## SrNb2O4 (space group Pbcm)
r2SCAN results
remark: without LO-TO splitting
highest phonon wavenumber at q = 0 (without LO–TO splitting): 700 cm-1

## LiBeAs (space group P4/nmm, no. 129)
r2SCAN results
remark: without LO-TO splitting
highest phonon wavenumber at q = 0 (without LO–TO splitting): 570 cm-1

## La3Al2MoO9 (space group P-3m1)
r²SCAN+U results
remark: has imaginary modes; without LO-TO splitting
highest phonon wavenumber at q = 0 (without LO–TO splitting): 829 cm-1

## CuNi(CN)4 (space group Cmcm)
r²SCAN+rVV10 results
remark: without LO-TO splitting
highest phonon wavenumber at q = 0 (without LO–TO splitting): 2267 cm-1
observed: highest zone-centre phonon 2209 cm⁻¹ (powder, 295 K, Raman)

## Na2NiO2 (space group Cmc21, no. 36)
r²SCAN+U results
remark: without LO-TO splitting
highest phonon wavenumber at q = 0 (without LO–TO splitting): 619 cm-1

## Cs2ZrF6 (space group P-3m1, no. 164)
r2SCAN results
remark: without LO-TO splitting
highest phonon wavenumber at q = 0 (without LO–TO splitting): 569 cm-1

## SrNiCoF6 (space group P-31c)
r²SCAN+U results
remark: without LO-TO splitting
highest phonon wavenumber at q = 0 (without LO–TO splitting): 478 cm-1

## C4H6CdClN2O4P (space group P-1, no. 2)
r²SCAN+rVV10 results
remark: without LO-TO splitting
highest phonon wavenumber at q = 0 (without LO–TO splitting): 3469 cm-1

## Sr3CrO5 (space group I4/mcm, no. 140)
r²SCAN+U results
remark: has imaginary modes; without LO-TO splitting
highest phonon wavenumber at q = 0 (without LO–TO splitting): 797 cm-1

## CaLaAgF6 (space group P3, no. 143)
r2SCAN results
remark: without LO-TO splitting
highest phonon wavenumber at q = 0 (without LO–TO splitting): 396 cm-1

## CaYCuSe2S (space group Cmcm, no. 63)
r2SCAN results
remark: without LO-TO splitting
highest phonon wavenumber at q = 0 (without LO–TO splitting): 273 cm-1

## CuAs2O6 (space group C2/m, no. 12)
r2SCAN results
remark: without LO-TO splitting
highest phonon wavenumber at q = 0 (without LO–TO splitting): 764 cm-1